First-principles data

HSE06@PBE gives ZrSiC₂ [P3m1, no. 156] (biaxial ε∥ = -0.8%, (0001) plane) a theoretical band-gap energy of 1.58 eV.

Experiment gives unstrained Mn2V2O7 (beta, monoclinic thortveitite-like, C2/m) a band gap of 1.75 eV (powder, UV-vis diffuse reflectance). B3LYP predicts that β-Mn₂V₂O₇ [C2/m, no. 12] (+3% equibiaxial strain in (100), other strain components zero) has a theoretical band-gap energy of 2.09 eV.

In the lab, Ag2Se (β) shows a band gap of 0.07 eV. PBE0@PBE predicts that Ag₂Se [Pn3̄m, no. 224] has a theoretical band-gap energy of 3.33 eV.

PBE0@PBE predicts that ordered Ge₀.₂Si₀.₈C [I4̄, no. 82] (same cell size and shape as SnSi₄C₅) has a theoretical band-gap energy of 2.98 eV.

DFT-PBEsol gives PtPdSe4 [P21/c] (+1% biaxial strain in the (001) plane) (remark: doubtful: the gap is so narrow that the bands may be crossed or inverted) a theoretical band-gap energy of 0.03 eV.

DFT-HSE06 gives Rb₂ZnCuCl₆ [P3̄m1, no. 164] a theoretical band-gap energy of 0.00 eV.

GW (G0W0@PBE) gives tetragonal PbTiO₃ [P4mm, no. 99] a theoretical band-gap energy of 3.40 eV.

DFT-PBEsol gives ordered CdGa₁.₅Al₁.₅ [P4̄m2, no. 115] a theoretical band-gap energy of 0.00 eV.

In experiments on unstrained InTe (tetragonal TlSe-type, I4/mcm), the band gap is 0.4 eV (77 K, scanning tunnelling spectroscopy). PBE+D3 predicts that InTe [P6₃/mmc, no. 194] (same cell size and shape as InSe) (remark: doubtful: so small a gap may close between the k-points) has a theoretical band-gap energy of 0.08 eV.

GLLB-SC gives ordered ZnS₀.₅Se₀.₅ [R3m, no. 160] a theoretical band-gap energy of 2.62 eV.

DFT-PBEsol gives CoNiCu₂ [Pmm2, no. 25] (uniaxially strained by +2% along [100]) a theoretical band-gap energy of 0.00 eV.

r²SCAN+D3(BJ)-ATM predicts that WO₂ [P6₃/mmc, no. 194] has a theoretical band-gap energy of 1.11 eV.